Calculated properties

1. CsBiP2S6 (space group P-1): r2SCAN+rVV10 theoretical bandgap energy 2.58 eV
2. CsIrO4 (space group I4_1/amd, #141): DFT-r2SCAN magnetic moment 0.00 Bohr magnetons per atom
3. PdGa2S4 (space group I4/m): DFT-r2SCAN theoretical smallest direct gap 2.11 eV
4. LaZrN2I (space group Cmcm, #63): r2SCAN+rVV10 V/N 22.2 Å³ per atom
5. KCr5Se8 (space group C2/m, #12): DFT-r2SCAN V/N 21.8 Å³ per atom
6. Ti2N2IBr (space group Pmmn, #59): rev-vdW-DF2 ΔE_f -1.37 eV/atom
7. Ni3Pb2S2 (space group R-3m): DFT-PBE magnetic moment 0.00 Bohr magnetons per atom
8. NaB3O5 (space group Cc, #9): DFT-PBE V/N 13.3 Å³ per atom; vs experimental value: NaB3O5 (P21/c): volume 11.12 Å³/atom (diffraction)